Computed values

r²SCAN gives Ag2In2SeSTe2 (space group R3m) (1 + 1 superlattice) a mean density of states in a window of roughly ±0.4 eV centred on EF of 0.277 states/eV per atom. r2SCAN+D3(BJ) gives TiCl2I2 (space group Cmmm) a mean atomic volume of 29.8 Å³/atom. LDA predicts that ZrTaSTe3 (space group P3m1) has a theoretical band gap Eg of 0.00 eV. PBEsol gives ordered ZnPbP0.5Sb0.5Bi (space group P1, #1) a theoretical band gap Eg of 0.00 eV. r²SCAN gives FeWTa2 (space group P4/mmm, #123) a theoretical band gap Eg of 0.00 eV. AM05 gives Hf2YC3 (space group P-3m1, #164) a mean density of states in a window of roughly ±0.4 eV centred on EF of 0.322 states/eV per atom. r²SCAN predicts that gallium phosphate (GaPO4) (space group I-4, #82) has a median energy of optical transitions of 13.02 eV. r²SCAN gives ordered Ta0.5Nb0.5V2 (space group F-43m, #216) a mean atomic volume of 15.0 Å³/atom. HLE17 gives ordered Hf0.5Zr0.5O2 (space group P2_1, #4) (superlattice, 4/4 stacking) an electron effective mass of 1.69 mₑ. HSE06 predicts that NiCuU2P4 (space group P2_1/m, #11) (superlattice, 2/2 stacking) has a mean density of states in a window of roughly ±0.4 eV centred on EF of 0.227 states/eV per atom, a spin polarisation near the Fermi level of 25.77 % and a largest single-site spin moment (m_max) of 1.816 μ_B. r²SCAN gives HoOH (space group F-43m, #216) a hole conductivity effective mass (directional harmonic mean) of 1.788 mₑ, a Hill shear modulus of 79.11 GPa, a Hill Young's modulus EH of 198.9 GPa, a c11 of 250.1 GPa, a c12 of 79.76 GPa and a c44 of 75.29 GPa. r²SCAN gives SnAgCuMgTe4 (space group P222, #16) (superlattice, 1/1 stacking) a D_calc of 5.405 g/cm³, an avg. NN distance rNN of 2.667 Å, an a-axis lattice constant of 6.240 Å, a lattice constant b of 6.295 Å, a cell length c of 6.451 Å and an avg. distance from Cu to its 4 NNs of 2.590 Å. r²SCAN predicts that FeCoYSiGe (space group P-4m2, #115) (superlattice, 1/1 stacking) has a ΔHf of -0.57 eV/atom. PBEsol predicts that Os2Y (space group Fd-3m, #227) has a mean atomic volume of 17.6 Å³/atom. LDA gives RbCuC2 (space group P4/mmm) (remark: doubtful) a hole conductivity effective mass (directional harmonic mean) of 1.087 mₑ. SG4 predicts that W4Ir2PtAg (space group Pmm2) has a theoretical band gap Eg of 0.00 eV. r2SCAN+rVV10 predicts that D023 titanium trialuminide has a ΔHf of -0.45 eV/atom. In the lab, TiAl3 (γ, I4/mmm) shows a formation enthalpy of -142.3 kJ/mol. LDA predicts that zinc-blende ScN (space group F-43m) has a mean atomic volume of 13.8 Å³/atom. Experiment gives ScN (Fm-3m) a volume of 10.94 Å³/atom (diffraction). rev-vdW-DF2 predicts that TlRbF2 (space group Pmma, #51) (superlattice, 4/4 stacking) has a hole conductivity effective mass (directional harmonic mean) of 0.976 mₑ. PET-OMAD-S (machine-learned potential) gives ZnPt2Ca2 (space group Immm, #71) a compression modulus of 86 GPa. MACE-MPA-0 (machine-learned potential) predicts that delafossite ScAgO2 has a mean atomic volume of 14.3 Å³/atom. rev-vdW-DF2 gives a sheet of ZrSeHI (two layers, turned 180°, Se over I) (remark: doubtful) a VBM depth below vacuum of 3.18 eV. SevenNet-0 (machine-learned potential) predicts that Al4ScLa (space group F-43m, #216) (superlattice, 1/1 stacking) has a mean atomic volume of 20.5 Å³/atom. mBJ gives SnHfZn2O6 (space group R3, #146) (superlattice, 1/1 stacking) an electron effective mass of 0.40 mₑ.